First-principles data

compound, symmetry, case, measured, functional, result
PtSn₄(010) surface, "Ccce, No. 68", -, -, DFT (r2SCAN), γ_surf 0.44 J m-2
F₅ORbTiZn, "Imma, No. 74", -, -, PBE0, computed Eg^dir 5.77 eV; calculated density 3.73 g/cm3; E_compound − E_competing phases 35 meV per atom
Cd₂HgSe₄Zn, "Pmn2₁, No. 31", -, -, r2SCAN+rVV10, "max. principal κL (300 K, BTE, r2SCAN) 1.36 W/m·K"
ordered Hf₀.₅Ti₀.₅O₂, "Cmmm, No. 65", -, -, hybrid DFT (HSE06), V/N 11.4 Å3/atom
O₁₂Sm₄Ti₃(101̄7) surface, "R3̄, No. 148", -, -, DFT (r2SCAN), γ_surf 1.26 J m-2
CMoNTa, "Pmm2, No. 25", -, -, DFT (r2SCAN), net spin moment 0.00 μB/atom
B₃BiC₃LuPdSc, "R3, No. 146", -, -, DFT (r2SCAN), V/N 14.5 Å3/atom
BiI₃PbTe(001) surface, "P4̄m2, No. 115", -, -, r2SCAN+rVV10, IP 5.76 eV
SbSe₂Tl, "P2₁/c, No. 14", temperature: 300, -, Boltzmann equation in r2SCAN+rVV10, "average κ_lat (r2SCAN+vdW, 300 K) 0.43 W/m·K; minimum principal component of κph(300 K) from the BTE at the r²SCAN level 0.31 W/m·K; r2SCAN Boltzmann-transport lattice thermal conductivity anisotropy (highest/lowest direction) at 300 K 1.89; mean ratio of phonon line width to phonon frequency at 300 K (DFT-BTE, r2SCAN) 5.51 %; relative coherence contribution to the lattice thermal conductivity at 300 K (BTE, r2SCAN) 28.79 %"
Cu₄O₈Pt₃, "R3̄m, No. 166", "temperature: 600, bands: hse06, carriers: holes, doping: 19", -, r2SCAN's bands fitted to HSE06's (with spin-orbit coupling), HSE06+SOC band gap of the bands used 1.44 eV
ClHOZn, "Pna2₁, No. 33", -, -, DFT (PBEsol), computed Eg^dir 3.44 eV
GeO₈Ti₃, "P4̄m2, No. 115", -, -, HSE06+D3, V/N 10.9 Å3/atom
F₅K₂Ni, "Pnma, No. 62", -, -, r2SCAN+U, heat of formation -2.55 eV per atom
CaMg2Bi2, P-3m1, -, "thermal conductivity 2.9 W/(m K) (polycrystal, 302 K, less the electrons' part), thermal conductivity 2.91 W/(m K) (polycrystal, 295 K, less the electrons' part, measured total less Wiedemann-Franz electronic part)", r2SCAN+rVV10, "aa component of the lattice thermal conductivity tensor at 300 K (BTE with r2SCAN force constants) 5.06 W/m·K; κL along b at 300 K (r2SCAN, phonon BTE) 5.06 W/m·K; c-axis κ_lat at 300 K from first-principles Boltzmann transport (r²SCAN) 5.12 W/m·K; thermal-conductivity-weighted median phonon mean free path at 300 K from r2SCAN BTE calculations 63.7 nm; directionally averaged lattice thermal conductivity κl at 300 K for a monoisotopic composition (Peierls–Boltzmann equation, r2SCAN) 5.11 W/m·K; relative weight of four-phonon processes in the scattering of heat-conducting phonons at 300 K (r2SCAN Boltzmann transport) 12.0 %"
T2-Al₂C₂Mg(0001) surface, "P3̄m1, No. 164", -, -, DFT (r2SCAN), γ_surf 1.36 J m-2
KTaSi2O7, P4bm, (100) surface, -, DFT (r2SCAN), IP 4.84 eV